Computed values

TbCoGeH2 (P63/mmc, hexagonal) was studied in PBEsol, where its bulk modulus equals 124 GPa.
ZnGaPS (R3m, rhombohedral) was studied in r2SCAN, where its bulk modulus equals 82 GPa.
Li6BeO4 (C2/c, monoclinic) was studied in r2SCAN, where its bulk modulus equals 92 GPa.
Within r2SCAN, rock-salt ZnO (Fm-3m) is found to have a bulk modulus of 193 GPa. When it is measured, the bulk modulus is 194 GPa (powder, 300 K, high-pressure X-ray diffraction).
CaGaSiAs3 (Cc, monoclinic) was studied in r²SCAN+rVV10, where its bulk modulus equals 59 GPa.
Ir6Ga2B (Fm-3m) was studied in r²SCAN+rVV10, where its bulk modulus equals 295 GPa.
Within r²SCAN+rVV10, LiSc3S4 (R-3m, rhombohedral) is found to have a bulk modulus of 78 GPa.
Within r2SCAN, Sc3Hf3Os4Ir2 (Pmm2, orthorhombic) is found to have a bulk modulus of 207 GPa.